ferroelectric LiTaO3 (space group R3c), at 10 GPa | r2SCANh | theoretical direct band gap 5.445 eV [experiment: LiTaO3 (R3c) at ambient pressure: smallest direct gap 4.9 eV (298 K)]
wurtzite MnO (space group P63mc, #186) | PBEsol (remark: not the ground state) | V/N 13.3 Å3/atom [experiment: volume 13.26 Å³/atom (diffraction)]
In2HfCl2Br4 (space group C2/m, #12) | HSE06 | theoretical band gap 3.48 eV
CuAgN2C2O2 (space group C2/m, #12) | r2SCAN+D3(BJ) | formation energy from the elements 0.34 eV atom⁻¹
RhPdAs (space group F-43m, #216) | r2SCAN | theoretical band gap 0.00 eV
Pb6HgS6Se (space group R3m, #160) | PET-OMat-S (machine-learned potential) (remark: doubtful: it relaxed to a cell whose proportions differ from the given one's by over 8%) | V/N 34.8 Å3/atom
Sr6SnGeO2 (space group Fm-3m) | HSE06 | V/N 26.5 Å3/atom
MgGe2Zn2O5 (space group R3m, #160) | PBEsol+U | theoretical band gap 0.68 eV
KGeAs (space group P3m1) | r2SCAN+D3(BJ) | V/N 26.6 Å3/atom
ordered Mg0.75Zn0.25O (space group Pm-3m, #221) | r2SCAN | formation energy from the elements -2.67 eV atom⁻¹
Ge2In2Te5 (space group P-3m1, #164) | LDA | lowest zone-center optical phonon frequency (negative if imaginary) 31.09 cm^-1
TiMoPt6 (space group P4/mmm, #123) | HISS | density of states within about 0.2 eV of the Fermi energy 0.342 states/eV per atom | near-EF spin polarization 64.42 % | largest single-site spin moment (m_max) 1.901 μB
alpha-Cs3Sb2Cl9 (space group P-3m1) | PBEsol | V/N 32.5 Å3/atom [experiment: Cs3Sb2Cl9 (P321): volume 33.68 Å³/atom (diffraction)]
TaZnAl2 (space group I-4m2, #119) | r2SCAN | density of states within about 0.2 eV of the Fermi energy 0.315 states/eV per atom | Fermi velocity averaged over the Fermi surface 6.006 10⁵ m/s | isotropically averaged Drude plasma energy 4.534 eV | ab-plane unscreened plasma frequency 4.538 eV | Drude ħω_p (c-axis component) 4.527 eV | orientationally averaged ρλ figure of merit 15.52 10⁻¹⁶ Ω m²
Nb2NiAl8 (space group P4/mmm, #123) | HSE06 | theoretical band gap 0.00 eV
ScTeH (space group P-6m2, #187) | MS2 | V/N 16.4 Å3/atom
RbKSeS (space group P3m1) | HSE06 | theoretical band gap 2.07 eV
ordered Ga0.8Al0.2P0.6As0.4 (space group R3m, #160), under biaxial strain of -1.5% in the (10-10) plane | r2SCAN | lowest zone-center optical phonon frequency (negative if imaginary) 48.91 cm^-1 | mean clamped-ion dielectric constant 9.480 | long-wavelength refractive index n∞ averaged over polarisation directions 3.079
YScIn2N4 (space group P4mm, #99) | PBEsol on HSE06 bands + spin-orbit coupling (remark: doubtful) | isotropically averaged electron mobility μe at 300 K 142.2 cm2/V·s | mobility of electrons within the basal plane at T = 300 K 213.2 cm2/V·s | electron mobility (∥ c, 300 K) 0.001 cm2/V·s | electron mobility μe at 300 K averaged over directions normal to the stress axis 213.2 cm2/V·s
Ta2CuCS2 (space group P3m1) | LDA (VWN) | density of states within about 0.2 eV of the Fermi energy 0.223 states/eV per atom
Ta4GaC2P (space group P-6m2, #187) | MS-B86bl | density of states within about 0.2 eV of the Fermi energy 0.322 states/eV per atom
WIrGe (space group F-43m, #216) | PBEsol | bulk modulus B 232 GPa
ZrMg2Ga (space group I4/mmm, #139), at the lattice parameters of ZrIn2Ga | r2SCAN | lowest zone-center optical phonon frequency (negative if imaginary) 106.4 cm^-1
ordered Sn0.25Ge0.375Si0.375 (space group Amm2, #38) | SevenNet-0 (machine-learned potential) | Debye temperature from elastic constants 239.9 K
VAg3 (space group Pm-3m, #221) | MS1 | density of states within about 0.2 eV of the Fermi energy 0.502 states/eV per atom | Fermi velocity averaged over the Fermi surface 4.792 10⁵ m/s | near-EF spin polarization 14.62 % | largest single-site spin moment (m_max) 2.568 μB
Cs4SSe (space group P4/mmm) | r2SCAN | volumetric mass density 3.721 g/cm^3 | mean nearest-neighbour (NN) spacing 3.576 angstrom | a 5.869 angstrom | unit cell dimension c 8.327 angstrom | avg. NN distance at the Cs site (10 neighbors) 3.932 angstrom
LiTlZrF6 (space group P312, #149), at the lattice parameters of LiTlTiF6 | PET-OMat-S (machine-learned potential) | lowest zone-center optical phonon frequency (negative if imaginary) 54.20 cm^-1
In4Al2NSbAs4 (space group Pm, #6) | HSE06 | V/N 25.0 Å3/atom
ScLiSe2 (space group P-3m1, #164) | PBEsol | static relative permittivity 21.4
ZrAgAl2 (space group P4/mmm) | PBEsol (remark: without LO-TO splitting) | ω_max(Γ) 313 cm^-1
BaV2F6 (space group P-31m, #162) | SevenNet-l3i5 (machine-learned potential) (remark: not the ground state; without LO-TO splitting) | ω_max(Γ) 388 cm^-1
CdI2-type TiTe2 | r2SCAN+D3(BJ) | a 3.781 angstrom | unit cell dimension c 6.538 angstrom | volumetric mass density 6.218 g/cm^3 | mean nearest-neighbour (NN) spacing 2.761 angstrom | shortest Ti nearest-neighbour distance 2.761 angstrom | d_max from Ti to its first coordination shell 2.761 angstrom [experiment: a = 3.79, c = 6.45 Å (CdI2 type), density 6.34 g/cm³ (hexagonal)]